Simulation summary

Task: estimate the r2SCAN meta-GGA result for the (1 0 2) face of Nb5Ga2Sb (I4/mcm).
Answer: vacuum work function 4.1 eV

Q: What does a calculation of effective masses (r²SCAN on HSE06's structure, without spin-orbit coupling) give for PbGa2O5 (Cmcm)?
A: The splitting between the top two valence bands at the VBM is 0.34 eV.

Task: estimate the r2SCAN meta-GGA result for CaLaN (P4/nmm) (remark: the magnetic order is undecided).
Answer: largest site-resolved magnetic moment 0.04 μB, volume magnetization μ_0M 0.05 T and Fermi-level spin polarization magnitude 15 %

Task: estimate the GW (G0W0 from r²SCAN) result for β-indium monoselenide (start: r²SCAN).
Answer: calculated electronic band gap 1.5 eV
In experiments on it, the band gap is 1.34 eV (as the energy of the lowest free exciton, at 17 K, by optical absorption, on a single crystal).

Task: estimate the r2SCAN meta-GGA result for NH4ScAs2O7 (P2_1/c).
Answer: depth of the in-gap state of the self-trapped hole 2.46 eV and hole self-trapping energy 0.961 eV

Task: estimate the r²SCAN+rVV10 result for the (011) surface of LiSc2O3 (Immm).
Answer: surface energy σ 1.4 J/m^2

Q: What does HSE06 hybrid DFT give for Mg7ZnV8O16 (P-1)?
A: The formation energy from the elements is -2.6 eV atom⁻¹.

Q: What does DFT-LDA give for Mg2IrSi (P6_3/mmc)?
A: The calculated electronic band gap is 0.0 eV.

Q: What does r2SCAN meta-GGA give for Ce3Th4O14 (C2/m)?
A: The calculated density is 8.80 g cm⁻³, the signed distance to the hull of all other phases (positive above) is 8 meV atom⁻¹ and the cohesive energy E_c is 7.58 eV atom⁻¹.

Task: estimate the r2SCAN meta-GGA result for keatite (silica) (P4_32_12).
Answer: calculated density 2.44 g cm⁻³, signed distance to the hull of all other phases (positive above) 11 meV atom⁻¹ and cohesive energy E_c 6.46 eV atom⁻¹
In the lab, SiO2 (hexagonal) shows a density of 2650 kg/m³ (298 K). In the lab, SiO2 (phase not stated) shows a cohesive energy of 1864.9 kJ/mol, or 6.4428 eV per atom (298 K).

Q: What does r2SCAN meta-GGA give for YMnSi (Pnma)?
A: The calculated density is 4.95 g cm⁻³, the signed distance to the hull of all other phases (positive above) is 16 meV atom⁻¹, the cohesive energy E_c is 4.67 eV atom⁻¹ and the Fermi-level density of states is 0.80 per eV per atom.

Q: What does G0W0 from r²SCAN give for Y4Ga2O9 (P2_1/c) (start: r²SCAN)?
A: The minimum direct band gap E_g (G0W0 on r2SCAN) is 6.07 eV and the G₀W₀/r²SCAN gap difference E_g(direct) − E_g(fundamental) is 0.00 eV.